First-principles data

* (101) CaCo2Sn2 surface (space group I4/mmm), d_slab = 3.9 Å: PBEsol+SOC calculated bandgap energy 0.0 eV
* Sc2Ru3Al (space group Cmmm): WC calculated bandgap energy 0.0 eV
* Zr3Ga3Al, (100)-oriented slab, ~10 Å thick, indexed on the ordered crystal's axes: HSE06 calculated bandgap energy 0.0 eV
* (001) LaIrAl2 surface (space group Cmcm), d_slab = 11.0 Å: OFR2 calculated bandgap energy 0.0 eV
* Cu2HfS2Se (space group C2/m): HSE12 calculated bandgap energy 2.0 eV
* CrB2 (space group R-3m): HSE06 calculated bandgap energy 0.0 eV; vs expt.: CrB2 (P6/mmm): band gap = 0 eV (a metal, no gap)
* (001) MnGa12 surface (space group Im-3), d_slab = 7.5 Å: HSE06 calculated bandgap energy 0.0 eV
* Hf2N2Se (space group Immm), (100) surface, 12.4 Å film: HISS calculated bandgap energy 1.6 eV
* (001) Na5GaGe2 surface (space group P21/m), d_slab = 8.1 Å: r²SCAN+SOC calculated bandgap energy 0.6 eV
* Nb3N (space group Pnma): r²SCAN-L calculated bandgap energy 0.0 eV
* Ca2Pd4InSn, (10-10) film, about 8 Å thick, with Sr for the outermost Ca: r2SCAN calculated bandgap energy 0.0 eV
* Ge2SSe (space group Pmc21), sheet, 3 layers: PBE0@PBE calculated bandgap energy 2.0 eV; vs expt.: bulk Ge2SSe (alloy, Pnma): band gap = 1.28 eV (optical absorption)
* (11-20) SrSn2Te3 surface (space group P-3m1), d_slab = 6.8 Å: HSE06 calculated bandgap energy 0.6 eV
* TaAgS2 (space group P63/mmc): HISS+SOC calculated bandgap energy 0.0 eV
* (100) Ru2PtAl3 surface (space group Cmmm), d_slab = 8.4 Å: PBEsol calculated bandgap energy 0.0 eV
* Hf2MoPtSi2 (space group Pmn21): r²SCAN+rVV10 calculated bandgap energy 0.0 eV
* Cu2HfS3 (space group P21/m), (010) surface, 7.3 Å film: r²SCAN+D3(BJ) calculated bandgap energy 1.5 eV
* (100) ordered In0.5Ga0.5S surface (space group C2/c), d_slab = 11.7 Å: HISS calculated bandgap energy 0.4 eV
* CsAgBr2 (space group P4/nmm): GW (G₀W₀@PBEsol) calculated bandgap energy 3.1 eV
* GeSbTe3 (space group R-3): r²SCAN+D3(BJ)-ATM calculated bandgap energy 0.4 eV
* (110) InBN2 surface (space group I-42d), d_slab = 4.8 Å: HSEsol calculated bandgap energy 1.5 eV
* rock-salt PuSe: rMS-RPBEl calculated bandgap energy 0.0 eV
* ordered HfSb0.25As0.5P0.25 (space group P-6m2): HSE06 calculated bandgap energy 0.0 eV
* Ca4MgTe3S2 (space group Imm2): HSE06 calculated bandgap energy 2.5 eV